paracelsian (BaAl2Si2O8): theory against experiment

Volume
- calculated, r²SCAN: 14.4 Å³/atom
- lab: 14.31 Å³/atom (diffraction)
- lab: 14.35 Å³/atom (diffraction)
- lab: 14.35 Å³/atom (diffraction)

Density
- calculated, r²SCAN: 3.33 g/cm³
- lab: 3.32 g/cm³ (paracelsian)
- lab: 3.34 g/cm³ (paracelsian, X-ray density)